TaNbCN (P4/mmm), +1.5% uniaxial strain along [001] by SCAN → DOS near E_F (about ±0.2 eV) 0.385 states/eV per atom, average electron speed at the Fermi level 8.480 10⁵ m/s, E(ε) − E(0) 4.534 meV per atom, σ_uniaxial (tensile > 0) 8.630 GPa
rhombohedral AlBNAs (#160) by PBEsol (remark: without LO-TO splitting) → highest-frequency Γ mode without LO–TO splitting 867 1/cm
awaruite (FeNi₃) by WC → DOS near E_F (about ±0.2 eV) 0.762 states/eV per atom, average electron speed at the Fermi level 2.925 10⁵ m/s, spin polarization around the Fermi energy -58.13 %, max. atomic spin moment m_s 2.897 μB [experiment: ordered moment = 2.75 μB (for Fe, neutron diffraction)]
rock-salt CdS (Fm-3m) by AM05 (remark: without LO-TO splitting) → highest-frequency Γ mode without LO–TO splitting 135 1/cm [experiment: CdS (F-43m): highest zone-centre phonon = 246 cm⁻¹ (film, 4.1 nm, 100 K, in situ resonant Raman)]
chalcopyrite magnesium silicon nitride (#122), -2.25% uniaxial deformation along [110] by PET-MAD-S 1.6 (machine-learned potential) → mean atomic volume 10.5 Å^3/atom
rhombohedral ordered InP₀.₆As₀.₄ (#160) by PBE (remark: doubtful) → arithmetic mean of the Voigt and Reuss shear moduli 27.17 GPa, E_VRH 69.87 GPa, single-crystal elastic constant C11 95.10 GPa, single-crystal elastic constant C12 38.56 GPa, single-crystal elastic constant C13 29.32 GPa, single-crystal elastic constant C33 105.1 GPa
trigonal CuInI₄ (#164), biaxial ε_∥ = +2.4%, (0001) plane by PBE+D3(BJ) → length of lattice vector a 4.188 Å, c-axis lattice parameter 25.48 Å, crystallographic density D_x 5.887 g/cm³, ⟨d_NN⟩ 2.954 Å, minimum first-shell coordination distance d_min of Cu 2.835 Å, longest Cu–X distance (X = first-shell neighbor) 2.837 Å
orthorhombic PdAuSn₄Sb₄ (#21), +1.2% uniaxial deformation along [010] by PBEsol (remark: doubtful) → DOS near E_F (about ±0.2 eV) 0.494 states/eV per atom, E(ε) − E(0) 0.838 meV per atom